vdW-DF-C09 gives Zr3Ru3V2Si (No. 174) (remark: doubtful: it includes the strain energy of another functional's geometry) an E_f of -0.40 eV/atom. PBE predicts that a two-dimensional (2D) nanosheet of Sn2GeSe6 has an E_f of -0.26 eV/atom. vdW-DF-cx predicts that Hf2Sn3S7Se3 (P3m1) (remark: doubtful: it includes the strain energy of another functional's geometry) has an E_f of -0.99 eV/atom. LAK predicts that beta-Si3N4 (P63/m) (remark: doubtful: it includes the strain energy of another functional's geometry) has an E_f of -1.28 eV/atom. When Si3N4 (P63/m) is measured, the formation enthalpy is -828 kJ/mol (powder, 298.15 K, fluorine combustion calorimetry).